Simulation summary

Compound; Space group; System; Method; Remark; ρ(300 K) [uOhm cm]; observed
W₂VTa; P4/mmm; at the lattice parameters of TaNbW₂; PBEsol; -; 10; -
rock-salt LuS; Fm-3m; -; PBEsol; doubtful; 21; -
famatinite (Cu₃SbS₄); -; P = 12 GPa; PBEsol; doubtful; 133; -
TiNb₂C₃; P-3m1; at the lattice parameters of Hf₂TiC₃; PBEsol; -; 28; -
rock-salt YS; -; -; PBEsol; doubtful; 20; -
α-Zr; -; -; r2SCAN; -; 42; resistivity = 40 μΩ cm (hexagonal, 273 K)
Pt₂Li; Fd-3m; -; r2SCAN; -; 15; -
bcc Na; -; -; r2SCAN; -; 3; resistivity = 4.35 μΩ cm (273 K)
Ni2GeSi; Pmm2; -; r2SCAN; -; 10; -
Cu; -; P = 3 GPa; r2SCAN; -; 2; Cu (fcc, Fm-3m) at ambient pressure: resistivity = 1.7 μΩ cm (293 K)
AlRu₂Si; P4/mmm; SL with (m, n) = (1, 1); r2SCAN; -; 6; -
A15 IrV₃; -; -; PBEsol; -; 24; -
CsCl-type PdCu; -; -; PBEsol; doubtful; 4; resistivity = 5.48 μΩ cm (polycrystal, 295 K, resistometry)
Ti2CN; P4/nmm; 2 + 2 superlattice; r2SCAN; -; 17; -
hcp Re; -; biaxial ε∥ = -1.5%, (10-10) plane; PBEsol; -; 13; unstrained Re (hcp, P63/mmc): resistivity = 19.14 μΩ cm (273 K)
beta-AlLi; -; -; r2SCAN; -; 39; resistivity = 10 μΩ cm (NaTl type, approximate value)
InAg₂; R-3m; -; PBEsol; -; 6; -
B2 AlCo; -; -; PBEsol; -; 4; resistivity = 16.6 μΩ cm
WTaSi₄; P4/mmm; -; r2SCAN; -; 15; -
B2 ScAg; Pm-3m; -; PBEsol; -; 22; -
In₂Ca; P6₃/mmc; -; r2SCAN; doubtful; 31; -
Ir; -; +3.6% strain along the [001] axis, no transverse cell relaxation; PBEsol; -; 5; unstrained Ir (fcc, Fm-3m): resistivity = 4.7 μΩ cm
RhCu; P-3m1; -; PBEsol; -; 10; -
PtCuAg; F-43m; -; r2SCAN; -; 12; -
B2 AlRu; Pm-3m; -; r2SCAN; -; 7; resistivity = 14.3 μΩ cm (polycrystal, 300 K, van der Pauw)
WNbC₂; P-6m2; -; PBEsol; -; 29; -
Al₃NiPtRh; P4mm; -; r2SCAN; -; 13; -
B2 MgY; Pm-3m; -; r2SCAN; -; 31; -
cubic Laves phase Pt₂Sr; -; -; PBEsol; -; 27; -
AuCu3-type YIn3; Pm-3m; +1.5% biaxial strain in the (001) plane; PBEsol; doubtful; 13; unstrained YIn3 (Pm-3m): resistivity = 8 μΩ cm (single crystal, 295 K, four-wire resistance)
Ru₂GeHf; P4/mmm; -; PBEsol; -; 26; -
cubic Laves phase Al₂Y; -; -; r2SCAN; -; 29; -